ScNi12B6 (space group R-3m); DFT-r2SCAN; R(450 nm) 48 %; R(550 nm) 50 %; R(633 nm) 56 %; R(650 nm) 57 %
L21 GdPd2In; DFT-r2SCAN; V/N 19.6 Å³/atom [measured: volume 19.27 Å³/atom (diffraction)]